Na3TaF8 (C2/c): calculated and measured properties

Volume: calculated: PET-OMat-S+D3(BJ) (machine-learned potential) 12.48 Å³/atom; DFT (PBEsol) 12.35 Å³/atom; r2SCAN meta-GGA 12.08 Å³/atom; DFT-LDA 11.52 Å³/atom | measured: 12.42 Å³/atom (diffraction)